First-principles data

BaSrTi2O6 in P4/mmm, P4/mmm order with 67% unlike pairs | DFT (PBEsol) | energy per atom referenced to the P4/mmm-ordered phase with 33% unlike pairs: 3.484 meV per atom
ordered Hf0.5Zr0.5N in P4/mmm, #123, using the HfTiN2 cell parameters | revPBE | calculated energy gap: 0.00 eV
Pb3SeO6 in Cmcm, #63 | r2SCAN+rVV10 | cell parameter a: 10.51 Å | length of lattice vector b: 12.06 Å | c-axis length: 5.885 Å | density: 7.090 g/cm3 | mean distance to the closest neighbouring atom: 1.961 Å | min. Se–1NN distance: 1.636 Å
Sn2SO, 2D sheet, +1% in-plane biaxial strain | SCAN (remark: doubtful) | ionization energy: 5.37 eV
ZnLa2O4 in I4/mmm, #139, applied [110]–[001] shear of +3.38% | MACE-MPA-0+D3(BJ) (machine-learned potential) | strain energy per atom: 2.506 meV per atom | shear stress: 1.804 GPa
ordered W0.375Mo0.625 in C2, #5 | PET-OMAD-S (machine-learned potential) | bulk modulus B0: 273 GPa
zinc-blende gallium(III) nitride in F-43m, #216, at a pressure of 8 GPa | DFT (PBEsol) | ε(0): 9.9; vs experiment: GaN (zincblende, F-43m) at ambient pressure: static permittivity = 9.3
ordered Hf0.5Zr0.5S2, 2D sheet | DFT (PBE) | ΔEf: -1.63 eV atom⁻¹
orthorhombic SiSe2 in Ibam, +1.5% biaxial strain in the (001) plane, other dimensions held | CHGNet 0.3.0+D3(BJ) (machine-learned potential) | strain energy per atom: 1.044 meV per atom | mean biaxial stress (tension positive): 0.401 GPa
Hf2I3Br3 in Pm | PBE+D3(BJ) (remark: doubtful) | cell volume per atom: 33.3 Å^3/atom
ScBN2 in P3m1, #156 | PET-OMAD-S (machine-learned potential) | cell volume per atom: 10.0 Å^3/atom
Li2H6SeSO10 in P1, #1 | MACE-MPA-0 (machine-learned potential) | ΔEf: -1.39 eV atom⁻¹
Ti3Fe5 in Im-3m, #229, (001) in-plane biaxial strain of -3% | DFT (PBEsol) | magnetic moment: 0.53 Bohr magnetons per atom
ZrTa2NbN4 in Cmmm, #65, at a pressure of 1.5 GPa | r2SCAN meta-GGA | cell parameter a: 6.259 Å | length of lattice vector b: 8.871 Å | c-axis length: 3.153 Å | density: 11.42 g/cm3 | mean distance to the closest neighbouring atom: 2.213 Å | min. N–1NN distance: 2.204 Å
ordered CuIn0.5Ga0.5O2 in P-3m1, #164 | DFT (PBEsol) (remark: doubtful) | hole eff. mass (directional harmonic avg.): 2.894 m_0
Ti2CrN3 in Immm, #71, (001) in-plane biaxial strain of +1.6% | DFT (PBEsol) | cell parameter a: 3.005 Å | length of lattice vector b: 4.244 Å | c-axis length: 8.681 Å | density: 5.693 g/cm3 | mean distance to the closest neighbouring atom: 2.067 Å | min. Cr–1NN distance: 2.067 Å
TaCoAl2 in Fmmm, #69 | DFT-LDA | DOS within ~0.4 eV of EF: 1.004 states/eV per atom | max. atomic spin moment ms: 0.575 Bohr magnetons
TaV2MoO6 in R3, #146, uniaxially strained by +1% along [0001], zero transverse strain | DFT (PBE) | magnetic moment: 0.31 Bohr magnetons per atom
indium(III) antimonide (InSb), (001) in-plane biaxial strain of +3% | revTPSS | calculated energy gap: 0.00 eV; vs experiment: unstrained InSb (sphalerite, F-43m): band gap = 0.17 eV (300 K, direct)
Cd3S2Se in P3m1, #156, (0001) in-plane biaxial strain of -0.75% | PET-OMAD-S (machine-learned potential) | cell volume per atom: 25.6 Å^3/atom
SrAg2ZrSe4 in Cmm2, #35 | DFT (PBE) | electron effective mass m*: 0.35 m_0
ordered InSe0.75S0.25 in Pm-3m, #221, [111] axis strained uniaxially by +3% | r2SCAN meta-GGA | cell volume per atom: 24.7 Å^3/atom
h-boron nitride, [11-20] axis strained uniaxially by -2.4% | GFN1-xTB (tight binding) | electron effective mass m*: 0.71 m_0
vacancy-ordered double perovskite cesium hexaiodoplatinate, (001) in-plane biaxial strain of +1.2% | SevenNet-l3i5+D3(BJ) (machine-learned potential) | cell volume per atom: 41.0 Å^3/atom; vs experiment: unstrained Cs2PtI6 (Fm-3m): volume = 38.59 Å³/atom (diffraction)